Simulation summary

Compound; Space group; Case; Functional; Remark; V/N [Å^3/atom]; measured
Sn3S3Se2Te; P3m1; -; r2SCAN+D3(BJ); -; 25.5; -
Ti2GaC MAX phase; -; (11-20) plane strained biaxially by -1.5%; SevenNet-0 (machine-learned potential); -; 13.6; -
Mo4IrRhNi2; P4/mmm; -; HSEsol; -; 13.3; -
NbMn2S6; C2/m; -; r2SCAN+rVV10; -; 18.5; -
TiSnS2Se2; P-3m1; -; vdW-DF-cx; -; 22.2; -
Hf2Pt2Co2ZnGa; P-4m2; under 1.5 GPa; DFT (PBEsol); -; 14.7; -
α-Ga4GeO8; -; -; GFN1-xTB (tight binding); -; 11.5; volume = 10.84 Å³/atom (diffraction)
BrI; Cmcm; (001) plane strained biaxially by -3%; r2SCAN+D3(BJ); -; 36.0; -
UPdSb2; P4/nmm; -; DFT (r2SCAN); "not the ground state; doubtful"; 23.8; -
TiTe5; Cmmm; -; DFT (PBEsol); -; 28.2; -
VMo5Sn2; P-4m2; -; DFT (r2SCAN); -; 16.3; -
MoRu8; I4/mmm; -; DFT (r2SCAN); -; 13.8; -